DFT results

BEEF-vdW run on C6Cr23 in Fm-3m, cubic finished: net magnetic moment μ = 0.00 Bohr magnetons per atom
LAK run on sodium chlorate in P213, cubic finished: cell length a = 6.459 angstrom [observed: a = 6.576 Å (single crystal, 298.2 K, X-ray diffraction)]
revPBE run on cubic silicon pyrophosphate in Pa-3, cubic finished: E_f = -2.07 eV per atom
r2SCANh run on hexagonal pentatitanium trisilicide finished: bulk modulus = 155 GPa [observed: bulk modulus 140 GPa (single crystal, Hill average of elastic constants measured by resonance)]
RPBE run on tetragonal barium peroxide finished: ion-clamped dielectric constant = 3.41
HSE06+D3 run on chalcopyrite ZnSiP2 in I-42d finished: elastic modulus C33 = 153 GPa, elastic modulus C44 = 77.7 GPa, elastic modulus C66 = 75.5 GPa
DFT-LDA run on 1T-zirconium diselenide in P-3m1, trigonal finished: cell length a = 3.694 angstrom, c-axis lattice parameter = 5.954 angstrom [observed: a = 3.77, c = 6.138 Å (octahedral, metal-rich sample)]
DFT-LDA run on bcc Fe in Im-3m finished: effective isotropic shear modulus μ = 119 GPa, tensile modulus (isotropic) = 308 GPa, Poisson coefficient ν in the isotropic approximation = 0.296, elastic modulus C11 = 360 GPa, elastic modulus C12 = 198 GPa, elastic modulus C13 = 198 GPa [observed: shear modulus 82 GPa (α, 293 K), Young's modulus 211.4 GPa (293 K, soft), Poisson's ratio 0.293 (293 K), C11 230 GPa (bcc), C12 141 GPa (α, single crystal)]
r2SCAN meta-GGA run on fluorite-type terbium dioxide, 4f electrons in the valence finished: calculated energy gap = 1.09 eV [observed: optical gap 2.0 eV (for charge transfer from O 2p to Tb 4f, at an unstated temperature, by diffuse reflectance)]
revPBE+D3 run on chromium gallium carbide in P63/mmc, hexagonal finished: volume per atom = 10.7 Å³/atom
rVV10 run on eitelite C2MgNa2O6 finished: calculated energy gap = 4.41 eV
vdW-DF3-opt2 run on CdS4Yb2 in Fd-3m, cubic (remark: in its own antiferromagnetic order) finished: net magnetic moment μ = 0.00 Bohr magnetons per atom
r2SCAN+rVV10 run on Cs2HgSn3S8 in P212121 finished: atomization energy per atom = 3.42 eV per atom
DFT-LDA run on dolerophanite (copper oxysulfate) (remark: in its own antiferromagnetic order) finished: net magnetic moment μ = 0.00 Bohr magnetons per atom [observed: CuS0.5O2.5 (alloy, C2/m): saturation moment per atom 0.0575 μB (along b, 1.5 K, neutron diffraction)]
DFT (PBE) run on rubidium metaborate in R-3c, rhombohedral finished: cell length a = 13.290 angstrom, c-axis lattice parameter = 8.053 angstrom [observed: a = 13.21, c = 7.78 Å]
PBE0 run on chalcopyrite copper gallium diselenide finished: E_f = -0.65 eV per atom [observed: formation enthalpy -0.8203 eV/atom]
revPBE run on L21 AlCo2Ti finished: volume per atom = 12.6 Å³/atom
HSE06 hybrid DFT run on tetragonal gadolinium dicarbide finished: volume per atom = 14.5 Å³/atom
HSEsol run on α-calcium fluoride finished: cell length a = 5.399 angstrom [observed: a = 5.46 Å (host lattice for dilute Eu2+ doping)]
rev-vdW-DF2 run on Ba3Gd2P4S16 in Pbcn, orthorhombic finished: spin contribution to the Gd magnetic moment = 6.89 μB
vdW-DF2 run on La3Ni in Pnma, orthorhombic finished: E_f = -0.27 eV per atom [observed: formation enthalpy -52.1 kJ/mol]
revPBE+D3 run on cesium carbonate in P21/c, monoclinic finished: volume per atom = 22.4 Å³/atom [observed: volume 21.21 Å³/atom (diffraction)]
rVV10 run on δ-AsNaSe2 finished: calculated minimum direct energy gap = 0.93 eV [observed: AsNaSe2 (gamma, monoclinic Pc): band gap 1.87 eV (powder, 300 K, diffuse reflectance)]
rev-vdW-DF2 run on A15 Nb3Pb finished: E_f = 0.11 eV per atom [observed: formation enthalpy -41.6 kJ/mol, or -0.1078 eV/atom (high-temperature direct synthesis calorimetry)]
DFT (PBEsol) run on CdCuO6Se2 in P21/c, monoclinic finished: cell length a = 7.495 angstrom, unit-cell edge length b = 10.538 angstrom, β = 93.71 °
optB88-vdW run on antifluorite lithium sulfide finished: E_f = -1.49 eV per atom [observed: formation enthalpy -445.6 kJ/mol, or -1.5394 eV/atom]
HSEsol run on monoclinic samarium niobate finished: cell length a = 7.067 angstrom, unit-cell edge length b = 11.056 angstrom, c-axis lattice parameter = 5.075 angstrom, β = 130.79 ° [observed: b = 11.18 Å (powder XRD, on the paper's own axes)]
LC-ωPBE run on Bi2Cl8Hg3S2 in C2/m, monoclinic, on the r2SCAN+rVV10 structure finished: calculated minimum direct energy gap = 9.03 eV [observed: band gap 3.26 eV (optical measurement)]
r2SCAN+D3 run on spinel LiO4Ti2 finished: cell length a = 8.351 angstrom [observed: a = 8.405 Å (spinel, 300 K)]
r2SCAN+D4 run on ISSc in Pmmn, orthorhombic finished: calculated energy gap = 2.04 eV
PBE0 run on ytterbium(II) chloride in Pbca, orthorhombic finished: calculated energy gap = 4.14 eV
r2SCAN+rVV10 run on δ-yttrium sulfide in P21/m, monoclinic finished: calculated minimum direct energy gap = 1.82 eV [observed: band gap 2.58 eV (monoclinic)]